formula; symmetry; method; volume [Å³/atom]; experimental value
DyRuGa3; Pm-3m; DFT-r2SCAN; 17.3; -
SnAg2TeS2; Imm2, #44; DFT-r2SCAN; 27.3; -
LaCrO4Cl; C2/m; r2SCAN+U; 18.2; -
Ru2ZrSc; Fm-3m, #225; DFT-r2SCAN; 16.8; -
Ti3Bi2Sm2O12; I4/mmm, #139; DFT-r2SCAN; 12.4; -
MnAcO3; Pm-3m, #221; DFT-r2SCAN; 12.4; -
W2Y2O7; C2/m, #12; r2SCAN+U; 12.4; -
Cu3Ga; I4/mmm; DFT-r2SCAN; 12.1; -
V2Ga4O9; P-3c1, #165; r2SCAN+U; 9.9; -
MgCu2SiTeSe3; Cm, #8; DFT-r2SCAN; 23.3; -
LaMgNi2Ge2; P-3m1; DFT-r2SCAN; 17.6; -
AlMnAu2; Fm-3m, #225; DFT-r2SCAN; 16.1; -
GeS2; Fdd2, #43; DFT-r2SCAN; 26.8; volume 24.82 Å³/atom (diffraction)
HgBeSi2As4; I-4, #82; DFT-r2SCAN; 21.4; -
Ta2ThO7; Imma, #74; r2SCAN+rVV10; 14.4; -
SrCd2O3; Immm; DFT-HSE06; 15.0; -
SnMgHo; I4/mmm, #139; DFT-r2SCAN; 25.1; -
Y3Cu3Sb4; I-43d; DFT-PBEsol; 21.1; -
Ga2Ag4Na; P42/mnm, #136; DFT-r2SCAN; 19.2; -
Ag2Sr3Li5; P4/mbm, #127; DFT-r2SCAN; 28.4; -
FeCoBi2O6; R3, #146; DFT-r2SCAN; 11.7; -
AlGa2Te3; C2/m, #12; r2SCAN+D4; 31.2; -
GaNiHf; P-62m, #189; DFT-r2SCAN; 15.1; -
Fe7Ti5O18; P1; r2SCAN+U+rVV10; 10.4; -